Calculated properties

| Formula | Space group | System | experiment | Theory | Remark | Result |
|---|---|---|---|---|---|---|
| tetragonal Cd2HfO4 | No. 91 | F(O) | - | a hydrogen-like model (on r2SCAN's band mass) | a hydrogen-like estimate | F donor level below the conduction band minimum (HSE06) 0.02 eV; min(ET − EV, EC − ET) for the deepest defect level in HSE06 0.02 eV |
| SrCo3Rh3As4 | P-6m2 | - | - | DFT (r2SCAN) | - | cell volume per atom 15.0 Å^3/atom |
| orthorhombic tantalum monoboride (TaB) | No. 63 | - | - | DFT (PBEsol) | - | G-modulus 227 GPa; E-modulus 544 GPa |
| Be4Sb2Te3 | I41/amd | - | - | r2SCAN+rVV10 | - | G-modulus 41 GPa; E-modulus 99 GPa |
| TiCoSi | Pnma | (112) surface | - | DFT (r2SCAN) | - | specific surface energy 2.39 J/m^2 |
| orthorhombic Cu2KNbS4 | No. 40 | Zr(Nb) | - | the study of a defect (r2SCAN, against HSE06's band edges) | - | defect formation energy at mid-gap under the most favorable growth conditions 0.76 eV |
| tetragonal AsCe2O2 | No. 139 | - | - | DFT (r2SCAN) | the magnetic order is undecided | highest magnetic moment on any atom 0.54 μ_B; volume magnetization μ0M 0.00 T; abs(P(EF)) 0.00 %; min(E_non-FM) − EFM -1 meV per magnetic atom |
| (111) cubic AlReTi2 surface | No. 225 | - | - | DFT (PBEsol) | - | work function φ 4.14 eV |
| NiSbAsO4 | Pbam | - | - | r2SCAN+U | - | mass density 5.35 g cm⁻³; ΔE vs. competing phases -13 meV atom⁻¹ |
| tetragonal vanadyl molybdate (VMoO5) | No. 85 | - | ordered moment = 0.41 μB (for V, 2 K, neutron powder diffraction) | r2SCAN+rVV10 | - | highest magnetic moment on any atom 0.62 μ_B; volume magnetization μ0M 0.00 T; min(E_non-FM) − EFM -20 meV per magnetic atom |
| monoclinic CsGaO8Se2 | No. 12 | - | - | hybrid DFT (HSE06) | - | calculated bandgap energy 5.14 eV |
| monoclinic CoNiPt | No. 10 | - | - | DFT (r2SCAN) | - | net magnetic moment μ 1.07 μB per atom |